First-principles data

Crystal & Space group & System & Method & Theoretical direct gap Eg,dir [eV] & lab value \\
\hline
KHCl₂ & I4/mcm & - & PBEsol & 5.504 & - \\
ordered ZnSe₀.₇₅Te₀.₂₅ & Pmm2 & shear strain of +1.8% between the [100] and [001] directions & SOGGA11-X & 3.917 & - \\
barium hexafluorostannate & Fm-3m & - & HSE06 & 8.181 & - \\
Lu₂GeMoO₈ & I-4 & - & HSE06 & 4.078 & - \\
monoclinic silicon arsenide & C2/m & under 6 GPa & HSE06+D3(BJ) & 0.730 & SiAs (C2/m) at ambient pressure: band gap 1.45 eV (powder, diffuse reflectance) \\
TlSnF₃ & R-3 & - & optB86b-vdW & 3.498 & - \\
BeCd₄S₂Se₃ & Imm2 & - & AM05 & 0.901 & - \\
B₂NP & P-4m2 & under biaxial strain of +3% in the (110) plane, other dimensions fixed & PBEsol & 1.087 & - \\
NaCaLuH₆ & P-6 & biaxially strained by -0.5% in the (0001) plane & r2SCANh & 4.795 & - \\
Sr₂CdSb₂ & Cmc2₁ & - & PBEsol & 0.672 & - \\
InGaAlP₃ & P3m1 & - & TASK & 2.157 & - \\
ordered BeHg₂Te₀.₅Se₂.₅ & Cm & - & PBE0 & 1.710 & - \\
rhombohedral germanium telluride & - & - & rSCAN & 0.881 & - \\
CuAu-ordered silver indium selenide & - & - & r2SCAN & 0.187 & AgInSe2 (I-42d): band gap 1.18 eV \\
C2HgN2Te2 & P21/c & - & GW (G0W0 from HSE06) & 3.701 & - \\
InGa₂N₃ & Imm2 & under biaxial strain of +2% in the (100) plane, other dimensions fixed & HSE06 & 1.592 & - \\